First-principles data

r2SCAN run on (010)-oriented TiMoP2 surface in No. 44, thickness t = 6.6 Å finished: work function = 4.38 eV
PBE run on Cu2SnS3 in Cc, (010) surface, 5.7 Å film finished: work function = 5.03 eV
rVV10 run on Fe3Co, (010) slab, slab thickness ca. 8 Å, Miller indices {110} in the underlying cubic lattice, Pd substitution at the outermost Co positions finished: work function = 5.12 eV
PBE run on (001)-oriented orthorhombic NiGe surface, thickness t = 5.7 Å finished: work function = 4.30 eV
LDA run on NbWTe4 in No. 31, two-dimensional structure, 1-layer finished: work function = 4.96 eV
PBE run on (10-10)-oriented MoN surface in No. 194, thickness t = 7.4 Å finished: work function = 4.71 eV; vs experiment: MoN (phase not stated): work function 5.33 eV (capacitor top electrode material)
PBEsol run on SnO, Sb replacing Sn in a sheet, x_Sb = 5.56% finished: work function = 2.76 eV
r2SCAN run on PtAu in R-3m, (10-10) surface, 4.1 Å film finished: work function = 5.59 eV
PW91 run on (010)-oriented orthorhombic TiNiSi surface, thickness t = 5.5 Å finished: work function = 4.17 eV
PBE run on (11-20)-oriented ordered Hf0.5Zr0.5N surface in No. 187, thickness t = 7.8 Å finished: work function = 3.20 eV
PBE+D3(BJ) run on NbSSe in R3m, sheet, 4 layers (remark: doubtful) finished: work function = 5.64 eV
LDA run on (11-20)-oriented PtCoO2 surface in No. 166, thickness t = 7.0 Å finished: work function = 4.78 eV
LDA run on CoPt, (001) slab, slab thickness ca. 9 Å, Miller indices {311} in the underlying cubic lattice, Pd substitution at the outermost Pt positions finished: work function = 5.00 eV
PBE run on (100)-oriented Ca2CuO2Cl2 surface in No. 139, thickness t = 3.8 Å finished: work function = 5.24 eV
PBE run on (11-20)-oriented LiNiSSe surface in No. 156, thickness t = 3.5 Å finished: work function = 5.46 eV
revPBE run on (010)-oriented AuAg surface in No. 59, thickness t = 10.1 Å finished: work function = 4.38 eV
PBEsol run on (0001)-oriented CrSn2 surface in No. 180, thickness t = 12.4 Å finished: work function = 4.19 eV
PBE run on TaAsBr, Ge replacing As in a sheet, x_Ge = 14.3% (remark: doubtful) finished: work function = 3.73 eV
r2SCAN run on MoSeTe in R3m, sheet, 4 layers (remark: doubtful) finished: work function = 5.55 eV
RPBE run on (0001)-oriented C40 VSi2 surface in No. 180, thickness t = 10.6 Å finished: work function = 3.85 eV; vs experiment: VSi2 (P6222): work function 3.2 eV (298 K)
PBEsol run on (11-20)-oriented InAuSb2 surface in No. 160, thickness t = 4.5 Å finished: work function = 4.46 eV
r2SCAN run on (100)-oriented TiNbO4 surface in No. 65, thickness t = 13.2 Å finished: work function = 4.77 eV
PBEsol run on Ge2Sb2Te5 in Cm, (010) surface, 9.0 Å film finished: work function = 4.65 eV; vs experiment: Ge2Sb2Te5 (metastable rock salt, Fm-3m): work function 5.1 eV (film, (111) face, laser photoemission)
PBE+D3(BJ) run on GeAsSe, neutral vacancy on the As sublattice in a sheet, 24-atom simulation cell (remark: doubtful) finished: work function = 4.63 eV
PBE run on HfSn2S5Se, P replacing S (site 3 of 5) in a sheet, x_P = 20% (remark: doubtful) finished: work function = 6.07 eV
revPBE run on CdO, (001) film, about 12 Å thick, with Cu for the outermost Cd finished: work function = 5.64 eV
PBE run on (010)-oriented Ru2PtNi surface in No. 12, thickness t = 5.4 Å finished: work function = 4.76 eV
PBE run on (100)-oriented LaNiBN surface in No. 129, thickness t = 5.6 Å finished: work function = 2.93 eV
r2SCAN run on (010)-oriented HfSn3O8 surface in No. 65, thickness t = 3.4 Å finished: work function = 6.16 eV
LDA run on (0001)-oriented hcp In surface in No. 194, thickness t = 10.5 Å finished: work function = 4.01 eV; vs experiment: In (I4/mmm): work function 4.09 eV (polycrystal, photoelectric effect)
LDA run on (010)-oriented Ta3CN2 surface in No. 38, thickness t = 18.3 Å finished: work function = 4.49 eV
vdW-DF-cx run on NiGa2S4 in No. 164, two-dimensional structure, 1-layer finished: work function = 4.30 eV